With DFT-r2SCAN, we obtain for the (0001) surface plane of VAlO<sub>3</sub> (R-3) (4.5 Å film) a density of states within about 0.2 eV of the Fermi level of 0.864 states/eV per atom, a spin polarisation near the Fermi level of 100 % and a largest spin moment on one atom of 1.774 μB.
Calculations on the (11-20) surface plane of MgBeO<sub>2</sub> (P3m1) (13.5 Å film) with DFT (LDA) yield an electron affinity of 2.1 eV.
Calculations on Al<sub>6</sub>GaBP<sub>8</sub> (I-4m2) with DFT-HSE06 yield a computed widest gap near the Fermi level of 1.829 eV and a computed gap between filled and empty levels of 1.829 eV.
With DFT-HSE06, we obtain for the (11-20) surface plane of Pb<sub>4</sub>SnTe<sub>5</sub> (R-3m) (9.1 Å film) an ionization energy of 5.0 eV.
With DFT-PBEsol, we obtain for the (110) surface plane of half-Heusler YAuPb (11.9 Å film) a work function of 4.0 eV.
With WC, we obtain for substitutional Sn on the Sb site (site 1 of 2) in PbSb<sub>4</sub>Te<sub>7</sub> (P-3m1) (25% Sn) a computed gap between filled and empty levels of 0.000 eV.
With PW91, we obtain for the (001) surface plane of WGeSi (Cmcm) (9.2 Å film) a work function of 4.5 eV.
Calculations on the (010) surface plane of Ge<sub>2</sub>BiSbTe<sub>5</sub> (Cm) (12.3 Å film) with DFT-PBE yield an electron affinity of 4.0 eV.
With DFT-PBE, we obtain for substitutional C on the As site (site 1 of 2) in Ga<sub>6</sub>P<sub>3</sub>As<sub>2</sub>Sb (P3m1) (1 in 6) a lattice constant a of 3.954 Å, a lattice constant c of 19.82 Å, a mean distance from the doped site to its 4 nearest neighbours of 2.050 Å and a change in volume per atom of -4.052 %.
With DFT-PBE, we obtain for Si<sub>3</sub>GeSn<sub>2</sub> (P3m1) a lattice constant a of 4.178 Å, a lattice constant c of 10.29 Å, a density of 4.208 g/cm³, a mean distance to the nearest neighbour of 2.505 Å and a shortest distance between two atoms other than H of 2.409 Å.
Experiment gives MgZnO2 (alloy, P63mc) a band gap of 4.5 eV (film). Calculations on the (11-20) surface of MgZnO2 (P3m1) (4.9 Å film) with PBE0@PBE yield a computed smallest direct gap of 4.758 eV.
With HSE03, we obtain for the (11-20) surface plane of TiSiC<sub>2</sub> (R3m) (9.6 Å film) a computed band gap of 1.3 eV.
Calculations on the (110) surface plane of rock salt RbH (10.5 Å film) with PBE+D3(BJ) yield an electron affinity of 1.0 eV.
Calculations on substitutional N on the C site (next to 4 Si) in ordered Ge<sub>0.5</sub>SiSn<sub>0.5</sub>C (P3m1) (1 in 8) with DFT-r2SCAN yield a density of states within about 0.4 eV of the Fermi level of 0.097 states/eV per atom.
In the lab, BaAg2SnS4 (I222) shows a band gap of 1.77 eV (orthorhombic, single crystal). Calculations on BaAg2SnS4 (I222) with DFT-r2SCAN yield a computed band gap of 0.8 eV.
Calculations on neutral interstitial In in InGa<sub>2</sub>Al<sub>3</sub>N<sub>6</sub> (P3m1) (36-atom cell, from the pure elements) with DFT (LDA) (remark: doubtful: it includes the strain energy of another functional's geometry) yield a formation energy of 6.5 eV.